## Cu3Ni3Pd2 (P4mm, tetragonal)
DFT-r2SCAN results
site magnetic moment (max.): 0.87 μ_B
net magnetization: 0.00 T
unsigned degree of spin polarisation at EF: 0.00 %
E(lowest non-FM order) − E(FM): -5 meV per magnetic atom

## ErMo3 (P4/n, tetragonal)
DFT-r2SCAN results
remark: 4f moments left out
site magnetic moment (max.): 0.19 μ_B
net magnetization: 0.00 T
unsigned degree of spin polarisation at EF: 0.00 %
E(lowest non-FM order) − E(FM): -26 meV per magnetic atom

## tetragonal BCr (I4_1/amd, tetragonal)
DFT-r2SCAN results
remark: the magnetic order is undecided
site magnetic moment (max.): 0.45 μ_B
net magnetization: 0.00 T
unsigned degree of spin polarisation at EF: 0.00 %
E(lowest non-FM order) − E(FM): -2 meV per magnetic atom

## Ir2Mn (P-3m1, trigonal)
DFT-r2SCAN results
site magnetic moment (max.): 3.43 μ_B
net magnetization: 0.00 T
unsigned degree of spin polarisation at EF: 0.00 %
E(lowest non-FM order) − E(FM): -235 meV per magnetic atom

## AlB4Mn (P6/mmm, hexagonal)
DFT-r2SCAN results
site magnetic moment (max.): 3.38 μ_B
net magnetization: 0.00 T
unsigned degree of spin polarisation at EF: 0.00 %
E(lowest non-FM order) − E(FM): -42 meV per magnetic atom

## FeIr2Na3O9Sc2 (R3m, rhombohedral)
DFT-r2SCAN results
site magnetic moment (max.): 3.59 μ_B
net magnetization: 0.00 T
E(lowest non-FM order) − E(FM): -334 meV per magnetic atom

## Sr4Ti4O11 (Amm2)
DFT-r2SCAN results
remark: the magnetic order is undecided
site magnetic moment (max.): 0.24 μ_B
net magnetization: 0.09 T
unsigned degree of spin polarisation at EF: 62 %
E(lowest non-FM order) − E(FM): 0.0 meV per magnetic atom

## Cu2O5Y2 (Pmmn, orthorhombic)
r²SCAN+U results
site magnetic moment (max.): 0.61 μ_B
net magnetization: 0.00 T
E(lowest non-FM order) − E(FM): -62 meV per magnetic atom

## AlB2Fe2 MAB phase
DFT-r2SCAN results
site magnetic moment (max.): 1.56 μ_B
net magnetization: 0.77 T
unsigned degree of spin polarisation at EF: 77 %
E(lowest non-FM order) − E(FM): 15 meV per magnetic atom
measured: ordered moment 1.4 μB (orthorhombic AlFe2B2 type, for Fe, neutron powder diffraction), saturation moment per atom 0.5 μB (orthorhombic AlFe2B2 type, powder, SQUID magnetometry)

## InMoO3 (P-1, triclinic)
DFT-r2SCAN results
site magnetic moment (max.): 1.17 μ_B
net magnetization: 0.00 T
E(lowest non-FM order) − E(FM): -289 meV per magnetic atom

## BiO7RuTa (P2_1, monoclinic)
r²SCAN+rVV10 results
site magnetic moment (max.): 1.34 μ_B
net magnetization: 0.00 T
unsigned degree of spin polarisation at EF: 0.00 %
E(lowest non-FM order) − E(FM): -99 meV per magnetic atom

## AlBCoCrSe6 (C2/m, monoclinic)
r²SCAN+rVV10 results
remark: the magnetic order is undecided
site magnetic moment (max.): 2.73 μ_B
E(lowest non-FM order) − E(FM): -2.4 meV per magnetic atom